Simulation summary

## C15b MgGdNi₄, copper incorporated on the nickel sublattice (Cu_Ni), 1/16 substitution
PBEsol results
unit-cell parameter a: 6.931 Å
mean dopant–neighbour distance over the 6 closest atoms: 2.462 Å
ΔV_atom/V_atom: 0.503 %

## Hg2CuTi-type Mn₂CoGe
PBEsol results
remark: doubtful
unit-cell parameter a: 5.647 Å
experimental value: a = 5.8 Å (polycrystal, powder XRD)

## theta-Al₂O₃
PBEsol results
unit-cell parameter a: 11.81 Å
unit-cell edge length b: 2.921 Å
lattice constant c: 5.637 Å
angle between the a and c axes of the conventional cell: 104.1 °
experimental value: a = 11.854, b = 2.904, c = 5.622 Å (neutron powder diffraction, on the paper's own axes)

## Sc₂H₃P₃O₉ in P6₃/m, No. 176
PBE results
unit-cell parameter a: 8.543 Å
lattice constant c: 7.801 Å
experimental value: a = 8.306, c = 7.697 Å (293 K, diffraction)

## ordered AlSe₀.₅S₀.₅ in P3m1, No. 156, bromine incorporated on the sulfur sublattice (Br_S) (site 2 of 4), 1/12 substitution
r²SCAN+D3(BJ) results
unit-cell parameter a: 3.647 Å
lattice constant c: 32.34 Å
mean dopant–neighbour distance over the 3 closest atoms: 2.645 Å
ΔV_atom/V_atom: 0.232 %

## ZrPtSi2 in Pmn21, Cu substituting for Pt, 1 in 8
PBEsol results
unit-cell parameter a: 4.059 Å
unit-cell edge length b: 5.736 Å
lattice constant c: 5.280 Å
mean dopant–neighbour distance over the 7 closest atoms: 2.562 Å
ΔV_atom/V_atom: -0.582 %

## sulvanite (Cu₃VS₄)
PBE results
unit-cell parameter a: 5.435 Å
experimental value: a = 5.38 Å (H2_4, diffraction)

## ordered Ge₀.₆₂₅Si₀.₃₇₅ in P3m1, No. 156, arsenic incorporated on the germanium sublattice (As_Ge) (site 4 of 5), 1/45 substitution
PBE results
unit-cell parameter a: 3.983 Å
lattice constant c: 13.06 Å
mean dopant–neighbour distance over the 4 closest atoms: 2.502 Å
ΔV_atom/V_atom: 0.325 %

## Ni₃In₂Sb₂ in Cm, No. 8
PBE results
unit-cell parameter a: 12.39 Å
unit-cell edge length b: 4.069 Å
lattice constant c: 5.291 Å
density ρ: 8.361 g/cc
mean nearest-neighbour distance: 2.597 Å
angle between the a and c axes of the conventional cell: 104.9 °

## BeCu₃O₄ in P3m1, No. 156
PBEsol results
unit-cell parameter a: 2.908 Å
lattice constant c: 10.64 Å

## MnCrAl₂O₄Cl₄ in Fmm2, No. 42
rVV10 results
unit-cell parameter a: 6.510 Å
unit-cell edge length b: 7.431 Å
lattice constant c: 15.56 Å
density ρ: 3.236 g/cc
mean nearest-neighbour distance: 2.049 Å
average interlayer spacing: 7.780 Å

## ordered SnS₁.₅Te₀.₅ in Ima2, No. 46, aluminum incorporated on the tin sublattice (Al_Sn) (next to 4 S and 2 Te), 1/8 substitution
PBE results
unit-cell parameter a: 7.362 Å
unit-cell edge length b: 10.94 Å
lattice constant c: 7.619 Å
mean dopant–neighbour distance over the 6 closest atoms: 2.588 Å
ΔV_atom/V_atom: -4.333 %

## LaSi₂TaO₈ in I4̄m2, No. 119
PBEsol results
unit-cell parameter a: 6.866 Å
lattice constant c: 5.977 Å
density ρ: 5.940 g/cc
mean nearest-neighbour distance: 1.743 Å
Si–neighbour distance averaged over the 4 closest atoms: 1.646 Å

## AuCuSb₂ in P3̄m1, No. 164
PBE results
unit-cell parameter a: 4.356 Å
lattice constant c: 5.354 Å
density ρ: 9.515 g/cc
mean nearest-neighbour distance: 2.734 Å
minimum atomic pair distance r_min: 2.677 Å

## TiO₂ in Pnma, No. 62, nitrogen incorporated on the oxygen sublattice (N_O) (2-fold site), with 12.5% nitrogen
PBEsol results
unit-cell parameter a: 6.032 Å
unit-cell edge length b: 3.774 Å
lattice constant c: 8.913 Å
mean dopant–neighbour distance over the 2 closest atoms: 1.867 Å
ΔV_atom/V_atom: 2.140 %

## WGeSi in I4mm, No. 107, gallium incorporated on the germanium sublattice (Ga_Ge), 1/9 substitution
PBEsol results
unit-cell parameter a: 3.252 Å
lattice constant c: 8.026 Å
mean dopant–neighbour distance over the 10 closest atoms: 2.669 Å
ΔV_atom/V_atom: 0.004 %